Calculated properties

formula & symmetry & system & theory & calculated bandgap energy [eV] & measured \\
\hline
potassium copper chromium oxide K$_3$CuCr$_2$O$_8$ & P$\bar{3}$m1, trigonal & - & HSE06 hybrid DFT & 2.18 & - \\
Sc2TaAsN4 & No. 187 & - & DFT (PBEsol) & 0.00 & - \\
potassium bismuth hafnium oxide KBiHf$_2$O$_6$ & P4/mmm, tetragonal & - & HSE06@PBE & 3.66 & - \\
rock-salt SrTe & Fm-3m & +1.2% uniaxial strain along [001] & DFT-LDA & 1.42 & unstrained SrTe (Fm-3m): smallest direct gap = 3.6 eV (optical spectroscopy) \\
magnesium cadmium zinc telluride MgCd$_2$ZnTe$_4$ & Cm, monoclinic & under +4.5% shear between [100] and [010] & HSE06@PBE & 1.78 & - \\
copper cadmium tin oxide Cu$_2$CdSnO$_4$ & I4mm, tetragonal & - & DFT (PBEsol) & 0.00 & - \\
Nb-Mo-Ir-Pt compound Nb$_2$Mo$_4$IrPt & Pm, monoclinic & +1.6% strain along the [010] axis, no transverse cell relaxation & DFT-LDA & 0.00 & - \\
Zr2TiNiSi4 & Pm & -2% biaxial strain in the (010) plane & DFT (PBEsol) & 0.00 & - \\
AlB$_3$N$_3$Sb & Pmm2, orthorhombic & - & PBE+D3(BJ) & 0.00 & - \\
NbTi3O8 & Pmm2 & -2.4% biaxial strain in the (010) plane & PW91 & 0.00 & - \\
H$_2$SeO$_4$ & P2$_1$2$_1$2$_1$, orthorhombic & +1% strain along the [010] axis, no transverse cell relaxation & DFT-LDA & 3.51 & - \\
L12 Ni$_3$Ge & Pm$\bar{3}$m, cubic & at 2 GPa & SCAN & 0.00 & - \\
molybdenum sulfide MoS$_2$ & - & freestanding sheet & DFT-LDA & 1.87 & - \\
TaNb2PO10 & Pm & on the lattice of TaNb2VO10 & HSE06 hybrid DFT & 2.52 & - \\
GaAlAsBi & I2$_1$2$_1$2$_1$, orthorhombic & (001)-plane biaxial strain: +2% & DFT (PBEsol) & 0.00 & - \\
Ga6N5P & P3m1 & - & PBE+D3 & 0.00 & - \\